orthorhombic metallic silver [Pmmm, No. 47] was studied in r²SCAN+rVV10, where its cell volume per atom equals 17 Å3/atom. When Ag (Fm-3m) is measured, the volume is 17.06 Å³/atom (diffraction).
Within r²SCAN+rVV10, the (110) surface of Rh2InAl [Fm-3m] is found to have a work function φ of 4.8 eV.
K3Cu3W2S7 [P21] was studied in DFT (r2SCAN), where its cell volume per atom equals 26 Å3/atom.
Within DFT (r2SCAN), orthorhombic Zr3Si2As4 [Pmm2, No. 25] is found to have a cell volume per atom of 18 Å3/atom.
Within PBE0, orthorhombic LaNdO3 [Pna21, No. 33] is found to have a density ρ of 6.62 g/cc and a formation energy ΔEcp relative to the most competing phases of 64 meV atom⁻¹.
tetragonal Ag2HgSiS4 [I-4, No. 82] was studied in r²SCAN+rVV10, where its density ρ equals 5.38 g/cc, its formation energy ΔEcp relative to the most competing phases equals -2 meV atom⁻¹ and its atomization energy per atom equals 3.42 eV atom⁻¹.
Within DFT (r2SCAN), orthorhombic potassium metasilicate [Cmce, No. 64] is found to have a bulk modulus K of 46 GPa.
Within r²SCAN+rVV10, rhombohedral Ti2CBi [R-3m, No. 166] is found to have a ΔEf of -0.6 eV atom⁻¹.
orthorhombic YMnB2 [Pnma, No. 62] (double counting: fixed, kelvin: 600) was studied in r²SCAN+DMFT at 600 K with a fixed double counting, paramagnetic, where its charge gap of the paramagnetic DMFT solution equals 0.0 eV, its maximum single-axis long-lived local moment of the paramagnetic phase from DMFT equals 1.03 Bohr magnetons and its largest DMFT instantaneous local moment m_inst along the spin quantisation axis equals 2.26 Bohr magnetons.
Within DFT (r2SCAN), the (201) facet of tetragonal V2MnB2 [P4/mbm, No. 127] (spin-paired calculation) is found to have a work function φ of 4.8 eV.
Within r²SCAN+U, cubic Cu2MoO4 [I-43d, No. 220] is found to have a ΔEf of -1.2 eV atom⁻¹.
rhombohedral Tc3GeAs6 [R-3m, No. 166] was studied in r²SCAN+rVV10, where its G equals 113 GPa and its Young's modulus equals 277 GPa.